formula	space group	functional	volume [Å³/atom]	measured
YNbO4	P21/c	DFT-r2SCAN	13.1	YNbO4 (C2/c): volume = 12.36 Å³/atom (diffraction)
hexagonal GaPtZn₂	P6₃/mmc, hexagonal	r2SCAN+SOC	15.6	-